Calculated properties

Q: What does GGA-PBE give for the (0001) surface of SnO2 in P3221 (film thickness 6.4 Å)?
A: The VBM depth below vacuum is 8.0 eV.
In experiments on SnO2 (P42/mnm), the ionisation energy is 8.6 eV.

Task: estimate the AM05 result for Zr2CN in P4/mmm.
Answer: average DOS within approximately ±0.4 eV of the Fermi level 0.253 states/eV per atom and energy of mixing ΔE_mix (reference states: ZrN and ZrC, both in space group Fm-3m) -45.43 meV atom⁻¹

Task: estimate the rVV10 result for a substitutional Mo impurity at the W site in NbWSe4 in P-6m2 (substituted fraction x = 1/4).
Answer: unit-cell parameter a 3.428 Å, unit-cell parameter c 13.04 Å, mean distance between the dopant and its 6 nearest neighbours 2.589 Å and atomic volume change ΔΩ/Ω0 0.021 %

Q: What does rSCAN give for the (010) surface of KSb2 in C2/m (film thickness 8.4 Å)?
A: The electron affinity is 3.6 eV.

Q: What does LDA give for HfTaB2 in P4/mmm?
A: The average DOS within approximately ±0.2 eV of the Fermi level is 0.317 states/eV per atom and the average electron speed at the Fermi level is 7.724 10⁵ m/s.

Q: What does GGA-PBE give for a substitutional P impurity at the O site in Ge2N2O in Cm (substituted fraction x = 1/6) (remark: doubtful: it includes the strain energy of another functional's geometry)?
A: The substitution energy is 4.3 eV.

Task: estimate the r²SCAN result for sulvanite-type Cu3TaSe4 in P-43m.
Answer: mean atomic volume 23 Å3/atom

Q: What does GGA-PBEsol give for InGaPAs in Pm?
A: The minimum interatomic distance is 2.354 Å.

Task: estimate the LDA result for Sb2S3 in P-3m1.
Answer: mean atomic volume 24 Å3/atom
In the lab, Sb2S3 (Pnma) shows a volume of 24.25 Å³/atom (173 K, diffraction).

Q: What does LAK give for LaIr3B2 in P6/mmm?
A: The average DOS within approximately ±0.4 eV of the Fermi level is 0.331 states/eV per atom.

Q: What does GGA-PBE give for C14 Laves phase ZrRe2?
A: The mean atomic volume is 18 Å3/atom.

Task: estimate the GGA-PBEsol result for the (11-20) surface of AuAsTe2 in P3m1 (film thickness 7.0 Å).
Answer: surface energy γ 0.1 J m⁻²

Task: estimate the rVV10 result for a substitutional W impurity at the Mo site in MoNbTe4 in P-6m2 (substituted fraction x = 1/4).
Answer: substitution energy 0.6 eV

Task: estimate the r2SCAN+D3(BJ) result for the (111) surface of face-centered cubic Au (film thickness 9.4 Å) (remark: doubtful: it includes the strain energy of another functional's geometry).
Answer: surface energy γ 1.3 J m⁻²
In experiments on Au (fcc, Fm-3m), the mean surface energy is 1.4 J/m².

Task: estimate the GGA-PBE result for Mg5ZnO6 in C2/m.
Answer: unit-cell parameter a 15.66 Å, b lattice parameter 3.016 Å, unit-cell parameter c 5.219 Å, crystal density 4.044 g/cc, mean nearest-neighbor separation 2.121 Å and mean nearest-neighbour (NN) distance of zinc for a coordination number of 6 2.161 Å

Q: What does GGA-PBEsol give for the (11-20) surface of RhPt in R-3m (film thickness 8.2 Å)?
A: The surface energy γ is 2.6 J m⁻².

Q: What does HSE06@PBE give for the (100) surface of ordered In0.8Al0.2P in I-4 (film thickness 18.5 Å)?
A: The electron affinity is 3.1 eV.

Task: estimate the GGA-PBEsol result for the (11-20) surface of GaN in R-3m (film thickness 7.9 Å).
Answer: surface energy γ 1.7 J m⁻²

Q: What does rev-vdW-DF2 give for ordered Hf0.5Ti0.5O2 in P21212 (remark: doubtful: it includes the strain energy of another functional's geometry)?
A: The E_form is -3.5 eV/atom.
Experimentally, HfTiO4 (orthorhombic alpha-PbO2 type, disordered, Pbcn) has a formation enthalpy of -2034 kJ/mol (powder, 298 K, oxide-melt solution calorimetry with tabulated oxide enthalpies).

Q: What does GGA-PBE give for the (11-20) surface of ZrSiC2 in P63mc (film thickness 6.7 Å) (remark: doubtful: it includes the strain energy of another functional's geometry)?
A: The surface energy γ is 1.4 J m⁻².

Q: What does r²SCAN give for a substitutional Pb impurity at the Ga site in a sheet of GaS (substituted fraction x = 1/18) (remark: doubtful)?
A: The electron affinity is 4.4 eV.

Task: estimate the r²SCAN result for the (010) surface of Mg3ZnCd2Te6 in Cm (film thickness 13.6 Å).
Answer: electron affinity 3.5 eV

Q: What does GGA-PBEsol give for the (010) surface of AuCuIn8 in C222 (film thickness 6.0 Å)?
A: The mean nearest-neighbor separation is 2.730 Å, the slab thickness d between the centres of the outermost atoms is 3.055 Å and the minimum interatomic distance is 2.710 Å.

Q: What does PET-MAD-S 1.6 (machine-learned potential) give for Rb2ZrF6 in P-3m1?
A: The highest Gamma-point phonon wavenumber of the calculated cell is 565.3 cm-1.